DFT results

According to r²SCAN+rVV10, ZrV4S10 [P-3m1, trigonal] (-2% (0001) biaxial strain) has a strain along the (0001) plane normal of 1.303 %.
According to HSE06, NaHSe [P21/m, monoclinic] has a calculated band gap E_g of 3.51 eV.
According to rev-vdW-DF2, ScB3N4 [Cm, monoclinic] has a mean atomic volume of 9.0 A^3/atom.
According to LDA, SrGe2I6 [C2/m] has a conduction-band effective mass of 0.42 m0.
According to rMS-RPBEl, IrRuMoO6 [P-3m1, trigonal] (at a pressure of 6 GPa) (remark: doubtful: the run may have ended in a false, metastable or unconverged electronic or spin state) has a near-Fermi-level density of states (DOS, window half-width ≈ 0.4 eV) of 0.653 states/eV per atom and a largest local spin magnetic moment μ_spin of 0.000 μB.
According to PBEsol+SOC, In3Se [I4/mmm] (remark: doubtful: it includes the strain energy of another functional's geometry) has a ΔH_f of -0.10 eV per atom.
According to OFR2, InTlNa2Br4 [Imma, orthorhombic] (remark: doubtful: it includes the strain energy of another functional's geometry) has a ΔH_f of -1.32 eV per atom.
According to rev-vdW-DF2, ScPo [P63/mmc, hexagonal] has a near-Fermi-level density of states (DOS, window half-width ≈ 0.2 eV) of 0.998 states/eV per atom.
At the LDA level, Cu2Zr8AsP [P4/m, tetragonal] shows a calculated band gap E_g of 0.00 eV.
At the mBEEF level, Fe3Sn2 [R-3m] (+3% biaxial strain in the (0001) plane) shows a net magnetization of 1.40 μB per atom. Experiment gives Fe3Sn2 (R-3m) a net moment of 1.26 μB/atom (roughly, at 5 K, by magnetometry, on a single crystal).
According to PBEsol, NbMo2Pt2Al4 [C222] (at 4 GPa) has a mean atomic volume of 15.0 A^3/atom.
According to PBEsol, PbBiAsSe5 [P-1] (remark: without LO-TO splitting) has a maximum zone-center phonon frequency (no LO-TO splitting) of 279 1/cm.